Simulation summary

Pb (Fm-3m) (at 2 GPa) was studied in PET-OMAD-S (machine-learned potential), where its atomic volume equals 28.7 Å³ per atom. Measurements on Pb (Fm-3m) at ambient pressure find a volume of 30.33 Å³/atom (diffraction).